Calculations on ZnB12O14(OH)10 (space group No. 14) with hybrid DFT (HSE06) yield a cell length a of 11.634 angstrom, a cell length b of 8.613 angstrom, a length of lattice vector c of 8.705 angstrom and a unit-cell angle β of 102.17 degrees.

Calculations on AlB2-type scandium diboride (space group No. 191) with optB88-vdW yield a bulk modulus K of 192 GPa. When it is measured, the bulk modulus is 196 GPa (powder, high-pressure X-ray diffraction).

With rev-vdW-DF2, we obtain for strontium tetraborate (space group No. 31) a calculated lowest direct bandgap of 7.62 eV.

Calculations on Sb2O3 (space group Fd-3m) with vdW-DF3-opt2 yield a mean atomic volume of 17 Å3/atom. When it is measured, the volume is 17.10 Å³/atom (diffraction).

With LC-ωPBE, we obtain for chalcopyrite manganese germanium phosphide (at the r2SCAN geometry) a calculated electronic band gap of 6.4 eV.

With PET-OMATPES (a learned potential that was trained on r2SCAN), at its own relaxed structure and not DFT's, we obtain for tetragonal lanthanum carbide a formation energy per atom of -0.3 eV per atom. In the lab, it shows a formation enthalpy of -17 kcal/mol (298 K).

With optB88-vdW, we obtain for monoclinic ZrO2 (space group P21/c) a mean atomic volume of 12 Å3/atom. In the lab, ZrO2 (P21/c) shows a volume of 11.70 Å³/atom (diffraction).

With r2SCAN+D4, we obtain for titanium(II) bromide (space group No. 164) (remark: in its own antiferromagnetic order) a net magnetization of 0.0 μB/atom.